DFT results

Calculations on TaAgZn2 (P4mm) (on the lattice of TaCuZn2) with HSE06 yield a calculated band-gap energy of 0.00 eV.
Calculations on Mg3Zn4Te7 (R3m) with r²SCAN yield a calculated band-gap energy of 1.91 eV.
With HSE06, we obtain for cubic CdF2 a calculated band-gap energy of 5.09 eV. As measured, CdF2 (Fm-3m) has a band gap of 7.8 eV (an indirect gap, at an unstated temperature).
With HSEsol, we obtain for Lu4O (Pm-3m, no. 221) a calculated band-gap energy of 0.00 eV.
With DD-RSH-CAM, we obtain for Ac2Cs2SeS3 (Pm, no. 6) (under uniaxial strain of +1.6% in the [100] direction, other dimensions fixed) a calculated band-gap energy of 4.27 eV.
With HSE12s, we obtain for AuNO3 (R3c) (on the lattice of AgNO3) (remark: doubtful: a control may not isolate what it is meant to, or may not be quite as described) a calculated band-gap energy of 2.41 eV.
With M11-L, we obtain for ZnRh2Ta (I4/mmm, no. 139) a calculated band-gap energy of 0.00 eV.
Calculations on Ca8N4Se (F-43m, no. 216) with r²SCAN+D3(BJ)-ATM yield a calculated band-gap energy of 0.98 eV.
Calculations on ZnCdTe2 (Pmn21, no. 31) with HSE06 yield a calculated band-gap energy of 1.76 eV.
With LDA, we obtain for Pb5S2Se2Te (R3m, no. 160) (+1% [0001] uniaxial strain) a calculated band-gap energy of 0.37 eV.
With PBEsol0+SOC, we obtain for LiCa2AgBr6 (R3) (on the lattice of LiCa2AgCl6) a calculated band-gap energy of 5.55 eV.
With RS-DDH, we obtain for RhIrP2S2 (P21, no. 4) a calculated band-gap energy of 2.16 eV.